DFT results

- Tl2InCl3 (Cmmm): DFT-PBEsol computed E<sub>gap</sub> 1.31 eV
- TaW4GeSi9 (I4mm), -0.5% biaxial strain in the (001) plane: DFT-PBE cell volume per atom 13.9 Å³/atom
- monoclinic TaNbO<sub>5</sub> (C2/m, no. 12), ε = -3.6% along [010], all other strain components zero: DFT-r2SCAN (remark: doubtful) directionally averaged hole effective mass (harmonic mean) 1.748 mₑ
- PbSiSe3 (R3m): rev-vdW-DF2 lowest zone-center optical phonon frequency (negative if imaginary) 22.89 cm^-1
- B2 MnPd (Pm-3m, no. 221): DFT-PBEsol (remark: not the ground state) mean density of states in a window of roughly ±0.2 eV centred on E<sub>F</sub> 0.573 states/eV per atom, mean Fermi speed 5.832 10⁵ m/s, spin polarization near the Fermi level -42.73 %, highest spin moment of any atom 3.891 μ_B [measured: MnPd (CuAuI type, P4/mmm): ordered moment = 4.4 μB (for Mn, 298 K, neutron diffraction)]
- cubic CoAl (P2<sub>1</sub>3, no. 198), biaxial ε<sub>∥</sub> = +3%, (111) plane: DFT-PBEsol mean density of states in a window of roughly ±0.2 eV centred on E<sub>F</sub> 0.870 states/eV per atom, mean in-plane stress σ<sub>∥</sub> (positive = tensile) 8.154 GPa
- Cu2Se (Pn-3m), at 4.5 GPa: DFT-PBE cell volume per atom 22.5 Å³/atom [measured: Cu2Se (F-43m) at ambient pressure: volume = 16.60 Å³/atom (diffraction)]
- rhombohedral TaNbSi<sub>2</sub> (R-3m, no. 166): MACE-MPA-0 (machine-learned potential) formation energy -0.15 eV/atom
- tetragonal SnO<sub>2</sub> (I-4, no. 82): r2SCAN+D3(BJ) (remark: doubtful: it includes the strain energy of another functional's geometry) formation energy -1.41 eV/atom [measured: SnO2 (tetragonal, P42/mnm): formation enthalpy = -580.7 kJ/mol (298 K)]
- monoclinic Sr<sub>2</sub>Pd<sub>2</sub>In (C2/c, no. 15), [001] axis strained uniaxially by +1.6%: DFT-PBE mean density of states in a window of roughly ±0.2 eV centred on E<sub>F</sub> 0.444 states/eV per atom, strain energy per atom 1.074 meV/atom, uniaxial normal stress (compression negative) 0.821 GPa
- cubic SiTi (Fm-3m, no. 225), biaxial ε<sub>∥</sub> = -1%, (001) plane: DFT-PBE crystallographic density D<sub>x</sub> 3.876 g cm⁻³, average nearest-neighbor distance 2.523 Å, distance from silicon to the closest atom in its first coordination shell 2.523 Å, distance from Si to its farthest first-shell neighbor 2.557 Å, strain perpendicular to the (001) plane 0.352 % [measured: unstrained SiTi (orthorhombic, Pnma): density = 4.24 g/cm³]
- Sn5S3Se7 (P3m1), -3% biaxial strain in the (0001) plane: DFT (LDA) cell volume per atom 23.1 Å³/atom
- trigonal GaAl<sub>2</sub>N<sub>3</sub> (P3m1, no. 156), P3m1-ordered, unlike-pair fraction 17%: HSE06@PBE computed E<sub>gap</sub> 4.29 eV [measured: GaAl2N3 (alloy, P63mc): band gap = 4.87 eV (film, optical transmittance and reflectance)]
- Hf<sub>3</sub>SSe<sub>5</sub>, two-dimensional crystal: DFT (LDA) electron affinity χ 5.27 eV
- trigonal Cr<sub>2</sub>MnP<sub>3</sub> (P-3m1, no. 164): DFT (LDA) mean density of states in a window of roughly ±0.4 eV centred on E<sub>F</sub> 0.783 states/eV per atom, highest spin moment of any atom 0.000 μ_B
- InGaAl3P5 (Imm2): revPBE+D3(BJ) directionally averaged hole effective mass (harmonic mean) 0.321 mₑ